Computed values

According to r2SCAN+D4, Tl2CdSnSe4 (I-42m) has an enthalpy of formation of -0.57 eV atom⁻¹. At the PBEsol level, GdFeO3-type BaZrS3 (remark: of the electrons alone, at long wavelengths) shows an optical index n of 3.19 and a refractive index anisotropy (Δn) of 0.0441. At the r2SCAN+rVV10 level, GdRh (Pm-3m) shows a spin magnetic moment of Gd of 7.08 μB and a spin magnetic moment of Rh of 0.34 μB. According to RPBE, BaY2ZnO5 (Pnma) has a static dielectric constant κ of 26.9. Measurements on BaY2ZnO5 (Pnma) find a static permittivity of 15.4 (ceramic, microwave frequency). According to PET-OMATPES (a learned potential that was trained on r2SCAN), at its own relaxed structure and not DFT's, cubic CdF2 has an enthalpy of formation of -2.48 eV atom⁻¹. In the lab, it shows a formation enthalpy of -700 kJ/mol, or -2.42 eV/atom (298 K, thermochemical tables). According to optB86b-vdW, hexagonal MnPtGa has a spin magnetic moment of Mn of 3.53 μB. According to B3LYP, orthorhombic Th2Se5 (Pbcn, no. 60) (on the r2SCAN structure) has a calculated min. direct gap of 1.77 eV. According to r2SCAN, rock-salt SrTe (Fm-3m) has a cell volume per atom of 37.7 Å3/atom. According to rev-vdW-DF2, perovskite NaOsO3 has a G (polycrystalline average) of 91.3 GPa, an isotropic modulus of elasticity E of 230 GPa, a Poisson's ratio of a randomly oriented polycrystal of 0.259, an elastic stiffness coefficient c11 of 282 GPa, an elastic stiffness coefficient c12 of 72.3 GPa and an elastic stiffness coefficient c13 of 146 GPa. At the PET-OMat (a learned potential that was trained on PBE), at its own relaxed structure and not DFT's level, D024 HfPd3 (P63/mmc, no. 194) shows an enthalpy of formation of -0.87 eV atom⁻¹. In experiments on it, the formation enthalpy is -354 kJ/mol (powder, direct synthesis calorimetry). At the B3LYP level, cubic Eu (Im-3m, no. 229) shows a cell volume per atom of 50.2 Å3/atom. At the PET-MAD (a learned potential that was trained on r2SCAN), at its own relaxed structure and not DFT's level, LuPd3 (Pm-3m) shows a cell volume per atom of 16.6 Å3/atom. As measured, it has a volume of 16.43 Å³/atom (diffraction).